1. LiLaSiS4 (space group No. 82): HSE06 hybrid DFT calculated least direct gap 2.54 eV [expt.: LiLaSiS4 (Ama2): band gap = 3.71 eV]
2. PtVCl6 (space group No. 148): r2SCAN+U formation energy -0.9 eV per atom
3. SF2 (space group P41212): r2SCAN+D4 net magnetic moment 0.0 μB per atom
4. WS2 (space group No. 157): DFT (PBE) density 6.39 g/cm³, energy above competing phases 206 meV/atom, cohesive energy 5.46 eV/atom [expt.: WS2 (P63/mmc): cohesive energy = 5.71 eV per atom (heats of formation); WS2 (tungstenite, P63/mmc): density = 7.7325 g/cm³ (X-ray)]